First-principles data

vdW-DF3-opt2 gives a two-dimensional structure of AsP in R-3m (3-layer) a calculated band gap of 0.00 eV. Experimentally, bulk P0.5As0.5 (alloy, Cmce) has a band gap of 0.26 eV (absorption edge from polarised infrared reflection).
r2SCAN predicts that the (110) surface of La2Ni2Au in Cmmm (11.3 Å film) has a work function of 2.59 eV.
N12 gives WSSe in Pnma a calculated widest gap near the Fermi level of 1.061 eV and a calculated gap between filled and empty levels of 1.061 eV. As measured, WSSe (P3m1) has an optical gap of 1.9 eV (film, 1 layer, 0 K, photoluminescence).
PET-MAD-S 1.6 (machine-learned potential) gives Al substituting for Mg (site 1 of 3) in SrMg6Ga2 in P4/mmm (1 in 24) a substitution energy of 0.01 eV.
BLYP predicts that the (010) surface of Ag₂AsSe₃ in Imm2 (d_slab = 18.0 Å) has a work function of 4.87 eV.
MS1 gives a (110)-oriented film of Ag₅Zr₃ (approximately 7 Å thick) a density of states within about 0.2 eV of the Fermi level of 0.677 states/eV per atom.
LAK predicts that As₂NiPdY₂ in Pmc2₁ (remark: doubtful: it includes the strain energy of another functional's geometry) has a formation energy of -1.09 eV per atom.
HSE06 predicts that MgZn2S3 in I-4m2 has a calculated widest gap near the Fermi level of 3.668 eV and a calculated gap between filled and empty levels of 3.668 eV.